| crystal | space group | case | method | result | measured |
|---|---|---|---|---|---|
| rhombohedral Co14Cr3Pr2 | R-3m | - | DFT-PBE | volume 13 Å³ per atom | - |
| β-quartz SiO2 | - | uniaxial strain ∥ [0001]: -2.25% | PBE0 | computed smallest direct gap 8.411 eV | unstrained SiO2 (P42/mnm): optical gap 8.75 eV (single crystal, 290 K, optical absorption threshold) |
| tetragonal Pt2BaTe3 | P4_12_12 | - | HSE06@PBE | computed smallest direct gap 1.406 eV | - |
| orthorhombic ReNbS2Te2 | Pmn2_1 | -1.2% biaxial strain parallel to (001) | r2SCAN+D3(BJ) | lattice constant a 3.317 Å; lattice constant b 5.991 Å; lattice constant c 13.24 Å; density 7.551 g/cm³; mean distance to the nearest neighbour 2.521 Å; shortest distance from Nb to its first shell of neighbours 2.410 Å | - |
| Sc2Sb4Te9 | - | sheet | DFT-PBEsol | mean distance to the nearest neighbour 2.927 Å; height between the outermost atoms 7.402 Å; lattice constant a 4.168 Å; lattice constant b 21.99 Å; mean distance from the Sc site to its 6 nearest neighbours 2.925 Å | - |
| fcc Ir | - | (111) in-plane biaxial strain of +1.5%, no out-of-plane cell relaxation | GFN1-xTB (tight binding) | energy relative to the unstrained cell 11.19 meV/atom; mean in-plane stress, positive in tension 6.700 GPa | - |
| trigonal NiPdCo | P3m1 | - | MACE-MPA-0 (machine-learned potential) | formation energy 0.1 eV per atom | - |
| NbN | Fm-3m | - | DFT-PBE | volume 11 Å³ per atom | volume 10.57 Å³/atom (diffraction) |